{"formula": "marcasite-type CrSb2", "xc": "r2SCAN0", "average volume per atom [Å3/atom]": 23.8, "observed": "volume = 22.59 Å³/atom (diffraction)"}
{"formula": "Ag5SbS4", "sg": "Cmc21", "xc": "PBE0", "average volume per atom [Å3/atom]": 21.9, "observed": "volume = 20.87 Å³/atom (diffraction)"}
{"formula": "Na2MoO4", "sg": "Fd-3m", "xc": "BEEF-vdW", "average volume per atom [Å3/atom]": 14.1, "observed": "volume = 13.50 Å³/atom (298 K, diffraction)"}
{"formula": "B2 HfCo", "sg": "Pm-3m", "xc": "PBE", "average volume per atom [Å3/atom]": 15.8, "observed": "volume = 15.84 Å³/atom (diffraction)"}
{"formula": "GaLiS2", "sg": "Pna2_1, orthorhombic", "xc": "SCAN", "average volume per atom [Å3/atom]": 19.9, "observed": "volume = 19.90 Å³/atom (diffraction)"}
{"formula": "Cs2PdSe8", "sg": "I41/acd", "xc": "r2SCANh", "average volume per atom [Å3/atom]": 34.5}
{"formula": "orthorhombic CrAs", "xc": "r2SCAN", "average volume per atom [Å3/atom]": 16.7, "observed": "volume = 15.57 Å³/atom (diffraction)"}
{"formula": "K3B6O10Cl", "sg": "R3m, rhombohedral", "xc": "revPBE", "average volume per atom [Å3/atom]": 14.0, "observed": "volume = 12.99 Å³/atom (296 K, diffraction)"}
{"formula": "A15 AlMo3", "xc": "PBE", "average volume per atom [Å3/atom]": 15.3}
{"formula": "D0a Ni3Nb", "xc": "PET-OMATPES (a learned potential that was trained on r2SCAN), at its own relaxed structure and not DFT's", "average volume per atom [Å3/atom]": 12.1, "observed": "volume = 12.32 Å³/atom (diffraction)"}
{"formula": "C40 NbSi2", "sg": "P6222", "xc": "B3LYP", "average volume per atom [Å3/atom]": 15.0, "observed": "volume = 14.60 Å³/atom (diffraction)"}
{"formula": "NaI", "sg": "Fm-3m, cubic", "xc": "MACE-MPA-0 (a learned potential that was trained on PBE), at its own relaxed structure and not DFT's", "average volume per atom [Å3/atom]": 34.9, "observed": "volume = 33.90 Å³/atom (diffraction)"}
{"formula": "InBr", "sg": "Cmcm, orthorhombic", "xc": "HSEsol", "average volume per atom [Å3/atom]": 31.0, "observed": "volume = 32.67 Å³/atom (diffraction)"}
{"formula": "Ga3Rh", "sg": "P4_2/mnm, tetragonal", "xc": "PBE0", "average volume per atom [Å3/atom]": 17.2, "observed": "Ga3Rh (Cmc21): volume = 15.56 Å³/atom (diffraction)"}
{"formula": "seligmannite CuPbAsS3", "xc": "SCAN", "average volume per atom [Å3/atom]": 23.0, "observed": "volume = 22.49 Å³/atom (diffraction)"}
{"formula": "phenacite (Be2SiO4)", "xc": "HSE06", "average volume per atom [Å3/atom]": 8.8, "observed": "volume = 8.85 Å³/atom (diffraction)"}